Computed values

GGA-PBEsol predicts that ordered InSb0.25As0.75 [P-43m] has a lattice parameter along the a axis of 6.202 angstrom, a density ρ of 5.609 g/cm³ and an average distance from each atom to its closest neighbor of 2.672 angstrom. rev-vdW-DF2 predicts that PbSeO3 [P21/m] has a lattice parameter along the a axis of 4.522 angstrom, a unit-cell edge length b of 5.563 angstrom, a lattice parameter c of 6.615 angstrom, a density ρ of 6.960 g/cm³, an average distance from each atom to its closest neighbor of 1.892 angstrom and a β (conventional cell) of 106.6 degrees. Experimentally, it has a = 4.544, b = 5.514, c = 6.634 Å (single crystal, single-crystal X-ray diffraction, on the paper's own axes) and a density of 7 g/cm³ (monoclinic, 298 K). GGA-PBE predicts that Co4La3Ge4 [Immm] has a lattice parameter along the a axis of 4.132 angstrom, a unit-cell edge length b of 4.144 angstrom and a lattice parameter c of 24.58 angstrom. GGA-PBEsol gives TaTiSi4 [Amm2] (+0.5% uniaxial strain along [010]) a lattice parameter along the a axis of 3.568 angstrom, a unit-cell edge length b of 3.545 angstrom, a lattice parameter c of 13.55 angstrom, a density ρ of 6.610 g/cm³, an average distance from each atom to its closest neighbor of 2.505 angstrom and a shortest Ta–neighbor distance in the first coordination shell of 2.611 angstrom. GGA-PBEsol predicts that Si2COS [Cc] (-0.8% uniaxial strain along [010]) has a lattice parameter along the a axis of 9.334 angstrom, a unit-cell edge length b of 6.126 angstrom, a lattice parameter c of 5.452 angstrom, a density ρ of 2.480 g/cm³, an average distance from each atom to its closest neighbor of 1.784 angstrom and a shortest O–neighbor distance in the first coordination shell of 1.640 angstrom. r²SCAN predicts that alpha-Ti3C2Si (+0.5% uniaxial strain along [1-100]) has a lattice parameter along the a axis of 3.082 angstrom, a lattice parameter c of 17.67 angstrom, a density ρ of 4.485 g/cm³, an average distance from each atom to its closest neighbor of 2.208 angstrom, a shortest C–neighbor distance in the first coordination shell of 2.091 angstrom and a largest C–ligand distance in the first coordination shell of 2.195 angstrom. Measurements on unstrained Ti3C2Si (P63/mmc) find a = 3.07, c = 17.67 Å and a density of 4.51 g/cm³. GGA-PBEsol gives LiCaGaAs2 [P3m1] (-2.4% biaxial strain in the (0001) plane) a lattice parameter along the a axis of 4.058 angstrom, a lattice parameter c of 7.042 angstrom, a density ρ of 4.408 g/cm³, an average distance from each atom to its closest neighbor of 2.540 angstrom, a shortest Ca–neighbor distance in the first coordination shell of 2.844 angstrom and a largest Ca–ligand distance in the first coordination shell of 3.337 angstrom. GGA-PBE predicts that ScLu2LaO6 [P3m1] has a lattice parameter along the a axis of 3.637 angstrom, a lattice parameter c of 11.63 angstrom, a density ρ of 7.848 g/cm³ and an average distance from each atom to its closest neighbor of 2.228 angstrom.